First-principles data

HSE06 hybrid DFT predicts that the lithium barium ruthenium oxide LiBa4Ru3O12 (#229) (remark: not the ground state) has a DOS near E_F (about ±0.4 eV) of 0.018 states/eV per atom.
DFT (PBEsol) gives a neutral Fe-on-Cr antisite in Cr2FeGaN (P4/mmm) (30-atom cell) (remark: doubtful) a DOS near E_F (about ±0.4 eV) of 0.907 states/eV per atom, a spin polarization around the Fermi energy of -10.01 %, a net spin magnetisation per cell of 9.984 μB and a maximum atom-resolved spin moment of 1.307 μB.
rev-vdW-DF2 gives a neutral missing tantalum atom (4-fold site) in MoTaS3Te (#6) (24 atoms/cell) a DOS near E_F (about ±0.4 eV) of 0.245 states/eV per atom.
optB88-vdW predicts that cadmium replacing gallium in La-Y-Pd-Ga compound LaYPd5Ga2 (#123) (1-in-8 replacement) has a DOS near E_F (about ±0.4 eV) of 0.520 states/eV per atom.
vdW-DF2 predicts that the Mn-Ga compound MnGa4 (#229) has a DOS near E_F (about ±0.4 eV) of 0.414 states/eV per atom and a maximum atom-resolved spin moment of 0.954 μB. When it is measured, the ordered moment is 0.8 μB (cubic PtHg4 type, for Mn, 1.5 K, neutron powder diffraction).
rVV10 gives a neutral missing platinum atom (next to 3 Se and 3 Te) in Pt2TiSe3Te3 (#156) (36 atoms/cell) (remark: doubtful) a DOS near E_F (about ±0.4 eV) of 0.607 states/eV per atom and a maximum atom-resolved spin moment of 0.295 μB.
DFT-LDA predicts that zinc replacing ruthenium in CsCl-type RuSi (#221) (1-in-16 replacement) has a DOS near E_F (about ±0.4 eV) of 0.229 states/eV per atom.
rVV10 gives Pt2TaSe5Te (#8) a DOS near E_F (about ±0.4 eV) of 0.349 states/eV per atom.
r²SCAN+rVV10 predicts that Ru4Cu3O12 (Im-3) has a DOS near E_F (about ±0.4 eV) of 0.653 states/eV per atom.
OFR2 predicts that W2TaHfSi4C8 (#8) has a DOS near E_F (about ±0.4 eV) of 0.320 states/eV per atom.
r2SCAN meta-GGA predicts that a neutral magnesium self-interstitial in Ba-Sr-Mg compound Ba3SrMg8 (#160) (48 atoms/cell) has a DOS near E_F (about ±0.4 eV) of 0.789 states/eV per atom.
TASK gives platinum replacing silver (site 3 of 5) in Ag-In compound Ag5In3 (#156) (1-in-20 replacement) a DOS near E_F (about ±0.4 eV) of 0.303 states/eV per atom.
HSE03 gives Cu2Zr2GeSiP2 (#115) a DOS near E_F (about ±0.4 eV) of 0.124 states/eV per atom.
DFT-LDA gives zirconium replacing scandium in C14 Laves phase Tc2Sc (1-in-12 replacement) a DOS near E_F (about ±0.4 eV) of 0.938 states/eV per atom.
HSE06 hybrid DFT gives barium replacing strontium in strontium titanium aluminum oxide Sr2TiAlO6 (#225) (1-in-8 replacement) a DOS near E_F (about ±0.4 eV) of 0.368 states/eV per atom.
HSE06 hybrid DFT gives the La-Ir-Ni compound La2Ir5Ni5 (#47) a DOS near E_F (about ±0.4 eV) of 0.555 states/eV per atom.
r2SCAN meta-GGA predicts that a neutral missing phosphorus atom in Ni4CaAsP2 (#123) (32 atoms/cell) has a DOS near E_F (about ±0.4 eV) of 0.547 states/eV per atom.
DFT-LDA predicts that a neutral missing silicon atom in Y4SiSe3 (#139) (32 atoms/cell) has a DOS near E_F (about ±0.4 eV) of 0.421 states/eV per atom.
PBEsol+D3(BJ) gives the Cu-Al compound Cu4Al3 (#148) a DOS near E_F (about ±0.4 eV) of 0.190 states/eV per atom.
BLYP gives the Sc-Ni-In compound Sc4NiIn3 (#123) a DOS near E_F (about ±0.4 eV) of 0.782 states/eV per atom and a maximum atom-resolved spin moment of 0.000 μB.
HSE06 hybrid DFT predicts that the Ti-W-Ru compound Ti2WRu (#123) has a DOS near E_F (about ±0.4 eV) of 0.666 states/eV per atom.
rSCAN predicts that germanium replacing silicon (next to 6 Hf, 2 Pd and 1 Si) in hafnium palladium silicide Hf3Pd4Si4 (#71) (25% Ge substitution) has a DOS near E_F (about ±0.4 eV) of 0.296 states/eV per atom.
HSE06 hybrid DFT predicts that a neutral missing germanium atom (site 2 of 4) in cobalt nickel germanide Co3NiGe8 (#5) (36 atoms/cell) has a DOS near E_F (about ±0.4 eV) of 0.288 states/eV per atom.
r2SCAN meta-GGA predicts that CaMgAgAu4 (I-4m2) has a DOS near E_F (about ±0.4 eV) of 0.294 states/eV per atom and a CaMgAg5–CaMgAu5 mixing energy (I-4m2 endmembers as reference) of -51.04 meV per atom.
HSE12s gives a neutral missing gallium atom in Mg-Sc-Ga compound MgScGa (#194) (36 atoms/cell) a DOS near E_F (about ±0.4 eV) of 0.325 states/eV per atom.
HSE06 hybrid DFT predicts that cubic ReO3 has a DOS near E_F (about ±0.4 eV) of 0.197 states/eV per atom.
HSE06 hybrid DFT gives neutral palladium on the scandium site in Sc-Pd-Zn compound ScPdZn4 (#216) (24 atoms/cell) (remark: doubtful) a DOS near E_F (about ±0.4 eV) of 0.315 states/eV per atom.
r²SCAN+rVV10 predicts that the Fe-Ni-Zn compound FeNi4Zn3 (#123) has a DOS near E_F (about ±0.4 eV) of 0.471 states/eV per atom, a spin polarization around the Fermi energy of -32.30 % and a maximum atom-resolved spin moment of 3.137 μB.
DFT (PBEsol) predicts that a neutral fluorine self-interstitial in rubidium sodium ruthenium fluoride Rb2NaRuF6 (#225) (30 atoms/cell) has a DOS near E_F (about ±0.4 eV) of 0.370 states/eV per atom, a spin polarization around the Fermi energy of -65.29 %, a net spin magnetisation per cell of 2 μB and a maximum atom-resolved spin moment of 0.679 μB.
AM05 gives Cs2WOBr3Cl2 (Fmm2) (remark: doubtful: the average over energy may be far from the value at the Fermi level itself, and can even change the other way) a DOS near E_F (about ±0.4 eV) of 0.290 states/eV per atom.
optB88-vdW gives the yttrium boride YB6 (#221) a DOS near E_F (about ±0.4 eV) of 0.126 states/eV per atom.
HSE03 predicts that silicon replacing germanium (next to 3 Ir) in magnesium iridium rhodium germanide Mg4IrRhGe2 (#187) (1-in-8 replacement) (remark: doubtful) has a DOS near E_F (about ±0.4 eV) of 0.217 states/eV per atom.